First-principles data

Calculations on LaTe2S (Cmcm) with r²SCAN+rVV10, from the Fermi surface yield an average plasma frequency ωp of 6.48 eV. Calculations on AcTa2O6 (P4/mmm) with r²SCAN+rVV10, from the Fermi surface yield an average plasma frequency ωp of 3.11 eV. With r²SCAN, from the Fermi surface, we obtain for LaCu2Ga8 (I4/mmm) an average plasma frequency ωp of 5.05 eV. Calculations on cubic Laves phase LaOs2 with r²SCAN, from the Fermi surface yield an average plasma frequency ωp of 4.15 eV. Calculations on ScTe3 (Cmcm) with r²SCAN+rVV10, from the Fermi surface yield an average plasma frequency ωp of 6.10 eV. Experimentally, TaC (Fm-3m) has a plasma energy of 7.9 eV (fit to optical phase data). With r²SCAN, from the Fermi surface, we obtain for TaC (P6_3/mmc) an average plasma frequency ωp of 3.05 eV. Calculations on LiBaTe2 (P4/nmm) with r²SCAN+rVV10, from the Fermi surface yield an average plasma frequency ωp of 4.30 eV. With r²SCAN+rVV10, from the Fermi surface, we obtain for AuGa (Pnma) an average plasma frequency ωp of 6.41 eV. Calculations on Sc3SeS3 (Cm) with r²SCAN, from the Fermi surface yield an average plasma frequency ωp of 3.09 eV. Calculations on Tm2NiGe6 (Cmce) with r²SCAN, from the Fermi surface yield an average plasma frequency ωp of 2.30 eV.